Calculated properties

crystal & space group & system & method & remark & volume per atom [Å³ per atom] & experimental value \\
\hline
orthorhombic SrCuO$_{2}$ & - & - & PBE & - & 14.8 & - \\
Pb$_{2}$ZrSnO$_{6}$ & No. 123 & - & SevenNet-l3i5 (machine-learned potential) & - & 14.5 & - \\
IrWO$_{5}$ & No. 38 & under uniaxial strain of -1% in the [010] direction & PET-MAD-S 1.6 (machine-learned potential) & - & 12.9 & - \\
Ga2NP & P-4m2 & - & PBE & - & 16.3 & - \\
Ga$_{3}$AlN$_{2}$P$_{2}$ & No. 35 & - & MACE-MPA-0 (machine-learned potential) & - & 15.7 & - \\
Cd$_{5}$S$_{3}$SeTe & No. 44 & under 6 GPa & PET-MAD-S 1.6 (machine-learned potential) & - & 25.3 & - \\
Mg$_{2}$SiO$_{4}$ & No. 227 & under biaxial strain of -3% in the (001) plane & PBEsol & - & 9.1 & unstrained Mg2SiO4 (Fd-3m): volume = 9.36 Å³/atom (diffraction) \\
HfTa2NbN4 & P-6m2 & P-6m2 order with 20% unlike pairs & PBE & - & 10.9 & - \\
Ti & Fm-3m & - & EAM (force field) & - & 17.9 & Ti (P63/mmc): volume = 17.66 Å³/atom (diffraction) \\
ScYAl$_{2}$O$_{6}$ & No. 146 & - & MACE-MPA-0 (machine-learned potential) & - & 10.9 & - \\
face-centered cubic Ni & - & - & PBEsol & - & 10.4 & volume = 10.94 Å³/atom (diffraction) \\
Sb2Te3 & Pnma & - & PBE+D3(BJ) & - & 31.6 & Sb2Te3 (R-3m): volume = 31.97 Å³/atom (302 K, diffraction) \\
BiNbO$_{4}$ & No. 65 & under 16 GPa & PBEsol+SOC & - & 12.9 & BiNbO4 (P-1) at ambient pressure: volume = 13.55 Å³/atom (diffraction) \\
RbAsF$_{6}$ & No. 148 & under uniaxial strain of -0.8% in the [0001] direction & MACE-MPA-0 (machine-learned potential) & - & 18.1 & - \\
Nb$_{2}$RuCo & No. 123 & - & MACE-MPA-0 (machine-learned potential) & not the ground state & 15.4 & - \\
Sr$_{2}$ZrSnO$_{6}$ & No. 87 & - & MACE-MPA-0 (machine-learned potential) & - & 14.0 & - \\